## C40 NbSi₂ (space group P6₂22)
PET-MAD-S 1.6 (machine-learned potential) results
mean atomic volume: 14.5 Å³/atom
expt.: volume = 14.60 Å³/atom (diffraction)

## cadmium zinc tungsten oxide (CdZnW₂O₈) (space group P2), neutral missing O atom (site 2 of 4), periodic cell with 24 atoms
HSE06@PBE results
theoretical widest DOS gap near the Fermi level E_F: 2.394 eV
theoretical HOMO-LUMO gap: 2.394 eV

## tantalum gallium germanide (Ta₁₂GaGe₃) (space group Fm3̄)
DFT (PBE) results
volumetric mass density: 14.67 g/cm³
mean nearest-neighbour (NN) spacing: 2.667 Å
unit-cell edge length a: 10.36 Å
mean interatomic distance between germanium and its 12 nearest neighbouring atoms: 2.893 Å
mean interatomic distance between gallium and its 12 nearest neighbouring atoms: 2.909 Å

## copper tin molybdenum sulfide (Cu₂SnMoS₆) (space group R3), neutral missing Cu atom (3-fold site), periodic cell with 30 atoms
RPBE results
density of electronic states g(E) within roughly 0.4 eV on either side of the Fermi level: 0.408 states/eV per atom

## In5P4As (space group R3m), (11-20) surface, 8.5 Å film
MACE-MPA-0 (machine-learned potential) results
surface energy σ: 0.52 J m⁻²

## Co, (110) slab, ~8 Å thick, outermost Co replaced by Ir
DFT (PBE) results
mean nearest-neighbour (NN) spacing: 2.482 Å
out-of-plane distance between the outermost atoms: 6.367 Å
nearest-neighbor distance between a substituted site and the rest of the film: 2.512 Å

## potassium lithium titanium oxide (KLiTi₄O₈) (space group F4̄3m), neutral missing O atom (4-fold site), periodic cell with 28 atoms
vdW-DF-C09 results
density of electronic states g(E) within roughly 0.4 eV on either side of the Fermi level: 0.444 states/eV per atom

## titanium tantalum niobium carbide (TiTaNb₂C₄) (space group P4mm), (110) surface, slab thickness = 11.1 Å
DFT (r2SCAN) results
theoretical energy band gap: 0.00 eV

## ruthenium nickel tin silicide (RuNiSnSi) (space group Pmn2₁), (100) surface, slab thickness = 5.5 Å
DFT (PBE) results
density of electronic states g(E) within roughly 0.2 eV on either side of the Fermi level: 0.598 states/eV per atom

## TeSe₂ (space group C2)
PET-OMat-S+D3(BJ) (machine-learned potential) results
mean atomic volume: 26.9 Å³/atom

## InSb-I
DFT (PBEsol) results
E_form: -0.07 eV per atom
expt.: formation enthalpy = -7.44 kcal/mol (298 K)

## Ir-Co-Al compound Ir₃Co₃Al₂ (space group P6̄m2)
MACE-MPA-0 (machine-learned potential) results
C44: 61.43 GPa